According to HSE06 hybrid DFT, Y2GeS5 (#14) has a computed band gap Eg of 2.9 eV.

At the HSE06 hybrid DFT level, colquiriite-type LiSrGaF6 shows a computed band gap Eg of 8.9 eV.

According to HSE06 hybrid DFT, La2NiScS5 (Cmc21) has a computed band gap Eg of 0.2 eV.

According to r2SCAN+rVV10, C10H11CrNO2 (#11) has a computed band gap Eg of 3.1 eV.

According to HSE06 hybrid DFT, NiPd (#166) has a computed band gap Eg of 0.0 eV.

According to HSE06 hybrid DFT, Na3ZnIn3Cl8 (#166) has a computed band gap Eg of 3.1 eV.

At the r2SCAN+rVV10 level, In2SnSe5 (#1) shows a computed band gap Eg of 1.2 eV.

According to HSE06 hybrid DFT, Ba2Zn2ClF7 (#11) has a computed band gap Eg of 6.3 eV.

According to r2SCAN+rVV10, Na3Y2AcTe6 (C2/m) has a computed band gap Eg of 1.7 eV.

At the HSE06 hybrid DFT level, ThPu2O6 (P-3m1) shows a computed band gap Eg of 2.2 eV.

At the r2SCAN meta-GGA level, CaCr2Al10 (#129) shows a computed band gap Eg of 0.0 eV.

According to HSE06 hybrid DFT, YSc2Rh9 (#166) has a computed band gap Eg of 0.0 eV.

At the GW (G0W0 from r2SCAN) level, NaBaP (#189) shows a computed band gap Eg of 1.8 eV.

According to HSE06 hybrid DFT, KAgThCl6 (#163) has a computed band gap Eg of 5.3 eV.

At the HSE06 hybrid DFT level, RaMn(SO4)2 (#12) shows a computed band gap Eg of 5.7 eV.

According to r2SCAN meta-GGA, ordered Hf0.375Zr0.625N (#166) has a computed band gap Eg of 0.0 eV.

According to HSE06 hybrid DFT, BaGeSe3 (#14) has a computed band gap Eg of 2.5 eV.

According to r2SCAN meta-GGA, MoPd2 (Immm) has a computed band gap Eg of 0.0 eV.

According to HSE06 hybrid DFT, FrNpSe2 (P63/mmc) has a computed band gap Eg of 1.5 eV.

According to r2SCAN meta-GGA, Ca10(O2)(PO4)6 (#147) has a computed band gap Eg of 3.6 eV.

According to r2SCAN meta-GGA, CaRhPdGe2 (#119) has a computed band gap Eg of 0.0 eV.

At the HSE06 hybrid DFT level, Sr3PaV2O9 (P1) shows a computed band gap Eg of 1.8 eV.

According to HSE06 hybrid DFT, C10H16ClNO4 (#11) has a computed band gap Eg of 5.2 eV.

At the HSE06 hybrid DFT level, K2NiP2 (#63) shows a computed band gap Eg of 1.9 eV.

According to GW (G0W0 from r2SCAN), cubic Hf3N4 (I-43d) has a computed band gap Eg of 1.9 eV. When it is measured, the band gap is 1.8 eV (cubic Th3P4 type, nearly direct; spectroscopy combined with theory, soft X-ray spectroscopy).

According to HSE06 hybrid DFT, InTe (C2/m) has a computed band gap Eg of 0.7 eV. As measured, InTe (I4/mcm) has a band gap of 0.22 eV (polycrystal, optical absorption).

According to r2SCAN meta-GGA, Y9Mg5Pt4 (#123) has a computed band gap Eg of 0.0 eV.

According to r2SCAN+rVV10, Rb3CeHo3Se8 (#166) (remark: 4f levels left out) has a computed band gap Eg of 1.1 eV.

According to r2SCAN meta-GGA, Ca2Au4ZnGe3 (P-4m2) has a computed band gap Eg of 0.0 eV.

According to HSE06 hybrid DFT, C20H15AuN2Sn (#15) has a computed band gap Eg of 4.8 eV.

At the HSE06 hybrid DFT level, Ba2PaN3 (#12) shows a computed band gap Eg of 1.3 eV.

According to r2SCAN meta-GGA, La2WCrC3 (#8) has a computed band gap Eg of 0.0 eV.